## B20 RhGe in P213
PET-OMat-S (machine-learned potential) results
formation energy: -0.50 eV per atom
expt.: RhGe (Pnma): formation enthalpy = -113.8 kJ/mol, or -0.5897 eV/atom (direct synthesis calorimetry)

## BiMnSe3 in C2/m
r2SCAN+rVV10 results
remark: doubtful: it includes the strain energy of another functional's geometry
formation energy: -0.43 eV per atom

## TlGaAlSb3 in P3m1
DFT-PBEsol results
formation energy: 0.01 eV per atom

## TiCuAl2 in Imm2
PET-OMat-S (machine-learned potential) results
formation energy: -0.20 eV per atom

## Fe2IrNi2 in R-3m
MACE-MPA-0 (machine-learned potential) results
remark: not the ground state
formation energy: 0.06 eV per atom

## InCuO in Cmme
DFT (r2SCAN) results
remark: doubtful: it includes the strain energy of another functional's geometry
formation energy: -0.54 eV per atom

## NbW3Si4 in Pmm2
BLYP results
remark: doubtful: it includes the strain energy of another functional's geometry
formation energy: 0.11 eV per atom

## Cs2Tl2BrCl5 in I4mm
PET-OMAD-S (machine-learned potential) results
formation energy: -1.33 eV per atom

## CaNi2Ag in I41/amd
DFT-PBE results
formation energy: -0.02 eV per atom

## TaS2 in Pnnm
DFT-PBEsol results
formation energy: -0.96 eV per atom
expt.: TaS2 (hexagonal): formation enthalpy = -354 kJ/mol (298 K)

## Sc2InGaS6 in Cm
DFT (LDA) results
formation energy: -1.39 eV per atom

## RuNi2AgAl4 in P4/mmm
DFT (LDA) results
formation energy: -0.51 eV per atom

## Cd3Mg2S4Se in R3m
PET-OMat-S (machine-learned potential) results
formation energy: -0.93 eV per atom

## KNaBeF4 in P63
DFT-PBEsol results
formation energy: -2.98 eV per atom

## WMo3N4 in P-6m2
DFT-PBEsol results
remark: doubtful: it includes the strain energy of another functional's geometry
formation energy: -0.57 eV per atom

## Mg3ZnO4 in R-3m
DFT-PBEsol results
formation energy: -2.42 eV per atom